In the lab, KF (Fm-3m) shows a volume of 19.11 Å³/atom (diffraction). According to r2SCAN+rVV10, rocksalt KF has an atomic volume of 18.4 A^3/atom.

At the GGA-PBE level, tetragonal Fe5Co4Pd (P4/mmm, #123) (remark: doubtful) shows a DOS within ~0.2 eV of EF of 0.722 states/eV per atom.